Calculated properties

Q: What does PBEsol give for the Nb₅Ge₄ (100) surface [#62]?
A: The surface energy is 1.83 J/m².

Task: estimate the HSE06+D3 result for SbSiSe [#52].
Answer: calculated least direct gap 2.16 eV, density 4.76 g/cm³ and energy above competing phases 65 meV/atom

Q: What does PBEsol give for Ho₂Re₂C₃ [#12]?
A: The bulk modulus is 192 GPa.

Task: estimate the the Boltzmann equation for a metal (on r2SCAN's electron-phonon coupling, with PBEsol's spin-orbit correction) result for Hf4C3N [Pm-3m].
Answer: mean free path of electrons at 300 K in r2SCAN, with any correction for spin-orbit coupling 12.0 nm, phonon-limited resistivity at 300 K 14.70 μΩ cm, resistivity at 300 K of a square wire 8 nm wide in r2SCAN, with any correction for spin-orbit coupling 27.2 μΩ cm, Drude lifetime of the electrons at 300 K in r2SCAN, with any correction for spin-orbit coupling 13.3 fs, ratio of the highest to the lowest resistivity by direction in r2SCAN, with any correction for spin-orbit coupling 1.00 and phonon-limited resistivity at 300 K along the best direction in r2SCAN, with any correction for spin-orbit coupling 14.70 μΩ cm

Q: What does r2SCAN, with HSE06's ε∞ give for double perovskite Gd₂ZnTiO₆?
A: The highest vibration at Γ, with the longitudinal shift is 691 cm⁻¹ and the static birefringence is 0.24.

Q: What does isotropic Eliashberg theory in r2SCAN give for Sc₃AsS₂ [#12] (spin-orbit: if heavy)?
A: The superconducting temperature by isotropic Eliashberg theory in r2SCAN, with any correction for spin-orbit coupling is 0.7 K.

Task: estimate the r²SCAN result for NdScO3 [P63cm].
Answer: volume 14.5 Å³ per atom
When NdScO3 (Pnma) is measured, the volume is 12.91 Å³/atom (diffraction).

Q: What does r2SCAN+rVV10 give for the CsNdCdTe₃ (010) surface [#63]?
A: The surface energy is 0.28 J/m².

Task: estimate the ensemble Monte Carlo (on r2SCAN's valleys corrected by HSE06) result for MgZn2Se3 [Cc].
Answer: fall of the electrons' velocity between the field of its maximum and twice that field 34 %, maximum drift velocity of electrons 1.80 10⁷ cm/s, field at which electrons reach 90% of their maximum velocity 36 kV/cm, electron mobility along the field by Monte Carlo 570 cm²/(V s), field at the electrons' peak velocity 46 kV/cm and mean energy of electrons at 100 kV/cm 1.025 eV

Task: estimate the r2SCAN, harmonic result for TlV₂Cl₈ [#2] (element: Tl).
Answer: lowest optical phonon at Γ (negative if imaginary) by r2SCAN -5 cm⁻¹, highest phonon at Γ without the LO shift by r2SCAN 378 cm⁻¹, lowest phonon among the waves that double the cell (negative if imaginary) by r2SCAN -17 cm⁻¹, most imaginary phonon (negative, or 0 if there is none) by r2SCAN -17 cm⁻¹ and top of the phonon spectrum by r2SCAN 404 cm⁻¹

Task: estimate the DD-RSH-CAM result for kyanite (Al₂SiO₅).
Answer: calculated band gap 9.94 eV
Experiment gives it a band gap of 9.4 eV (kyanite, 300 K, normal-incidence specular reflectance).

Task: estimate the r²SCAN result for the (102) surface of Fe6RhSi [P4/mmm].
Answer: surface energy 2.36 J/m²

Q: What does r²SCAN give for Sc2Zn3 [Cmcm]?
A: The root-mean-square Fermi velocity is 4.15 10⁵ m/s, the plasma frequency along a is 5.32 eV, the plasma frequency along b is 1.65 eV and the plasma frequency along c is 3.49 eV.

Q: What does r2SCAN+D4 give for GeTe (germanium monotelluride) [#63]?
A: The share of the heat-carrying phonons' scattering that is by four-phonon collisions at 300 K by the Boltzmann equation in r2SCAN is 15.5 %, the free path beyond which half of the heat is carried at 300 K by the Boltzmann equation in r2SCAN is 17.1 nm and the rise in the lattice thermal conductivity in r2SCAN with dispersion forces at 300 K with one isotope of each element is 2.56 %.

Task: estimate the phonons at Γ and the response to a field (r2SCAN) result for InGa₇N₈ [#8].
Answer: static permittivity, as AMSET was given it 10.4 and polar phonon's effective energy 87 meV

Task: estimate the r²SCAN result for Ca₁₂Be₁₇O₂₉ [#216].
Answer: formation energy -3.06 eV per atom